First-principles data

PBE run on iron diarsenide in Pnnm, No. 58 finished: V/N = 15.5 Å³ per atom [measured: volume = 15.24 Å³/atom (diffraction)]
PBEsol run on rock salt gallium monoarsenide finished: V/N = 18.8 Å³ per atom [measured: GaAs (F-43m): volume = 22.59 Å³/atom (diffraction)]
PBEsol run on tripotassium bismuthide in Fm-3m, No. 225, at a pressure of 2 GPa finished: V/N = 34.6 Å³ per atom [measured: K3Bi (P63/mmc) at ambient pressure: volume = 45.17 Å³/atom (diffraction)]
PET-MAD-S 1.6 (machine-learned potential) run on Ga5Al3N8 in P3m1, No. 156, uniaxial strain ε = -0.5% along [1-100] finished: V/N = 11.0 Å³ per atom
PBE+U run on Ba4EuTi2N6 in P-1, No. 2 finished: V/N = 19.7 Å³ per atom
PBEsol run on In5Cl9 in R-3c, No. 167 finished: V/N = 26.9 Å³ per atom [measured: volume = 28.01 Å³/atom (diffraction)]
Stillinger-Weber (force field) run on 4H-zinc monosulfide, -3% (0001) biaxial strain finished: V/N = 19.3 Å³ per atom [measured: unstrained ZnS (4-layer polytype, P63mc): volume = 19.81 Å³/atom (diffraction)]
PBEsol run on SnZnTe2 in R-3m, No. 166 finished: V/N = 26.5 Å³ per atom